First-principles data

compound	symmetry	functional	volume [Å³/atom]	measured
intermetallic MgZr2Cu6	P6/mmm, #191	r2SCAN	14.9	-
intermetallic FePt4Zn3	Pmma, #51	r2SCAN	14.2	-
VB	Pnma	r2SCAN	9.0	VB (Cmcm): volume 9.43 Å³/atom (diffraction)
Y3Sb2Se	P-3m1, #164	r2SCAN+rVV10	27.6	-
intermetallic LaScNi2	Amm2, #38	r2SCAN	19.4	-
Cs8Sb2Se	Immm, #71	r2SCAN+rVV10	47.7	-
potassium tantalum sulfide K3TaS4	Pnma, #62	r2SCAN+rVV10	28.7	volume 29.71 Å³/atom (293 K, diffraction)
intermetallic Sr4AgSn	C2/c, #15	r2SCAN	40.5	-
C18H14I2N2O2	P-1, #2	r2SCAN+rVV10	11.2	-
titanium chromium silicide Ti3Cr3Si5	C2/m, #12	r2SCAN	13.2	-
C6H4KN3O3S	P2_12_12_1, #19	r2SCAN+rVV10	11.2	volume 11.60 Å³/atom (193 K, diffraction)
intermetallic MgIn2	P2/m, #10	r2SCAN	23.8	-